DFT results

[r2SCAN] MnPt2Zn (space group R-3m, no. 166): density of states within about 0.4 eV of the Fermi level = 0.404 states/eV per atom, largest spin moment on one atom = 4.062 μB
[SOGGA] WNb10 (space group C2/m): density of states within about 0.4 eV of the Fermi level = 1.308 states/eV per atom
[PBEsol] P2Ir2O7 (space group Fd-3m, no. 227): density of states within about 0.4 eV of the Fermi level = 0.334 states/eV per atom
[PBEsol] Fe2Pt5Zn (space group I4/mmm, no. 139), opposite spins on successive (110) layers: density of states within about 0.4 eV of the Fermi level = 0.871 states/eV per atom, largest spin moment on one atom = 2.881 μB, energy relative to the ferromagnetic start = 95.67 meV per Fe atom
[r2SCAN] CoPtIr2Ge2Si6 (space group Pm): density of states within about 0.4 eV of the Fermi level = 0.265 states/eV per atom
[PBEsol] Ta4V2FeCo (space group P4/mmm, no. 123): density of states within about 0.4 eV of the Fermi level = 0.904 states/eV per atom, spin polarisation near the Fermi level = 3.97 %, largest spin moment on one atom = 0.573 μB
[r2SCAN] BaPtSi (space group P213, no. 198): density of states within about 0.4 eV of the Fermi level = 0.274 states/eV per atom
[PBEsol] Mn3Sn2 (space group Pnma, no. 62), sheared by +5.4% between the [100] and [010] axes: density of states within about 0.4 eV of the Fermi level = 0.934 states/eV per atom, spin polarisation near the Fermi level = -5.30 %, largest spin moment on one atom = 2.487 μB, energy relative to the unstrained cell = 9.503 meV/atom, shear stress = 3.579 GPa; vs lab value: unstrained Mn3Sn2 (Pnma): ordered moment 2.3 μB (powder, for Mn, neutron diffraction at low temperature)
[GAM] Ba4Cu8SnBiAs6 (space group I-42m): density of states within about 0.4 eV of the Fermi level = 0.357 states/eV per atom
[rVV10] Ga2B4N5Sb (space group P3m1, no. 156): density of states within about 0.4 eV of the Fermi level = 0.192 states/eV per atom
[PBEsol] CoNiCu3 (space group Cm, no. 8), sheared by +5.4% between the [001] and [010] axes: density of states within about 0.4 eV of the Fermi level = 0.704 states/eV per atom, spin polarisation near the Fermi level = -47.64 %, largest spin moment on one atom = 1.637 μB, energy relative to the unstrained cell = 11.56 meV/atom, shear stress = 6.256 GPa
[r2SCAN] RuWMoO8 (space group Cm), +1.5% biaxial strain in the (100) plane: density of states within about 0.4 eV of the Fermi level = 0.215 states/eV per atom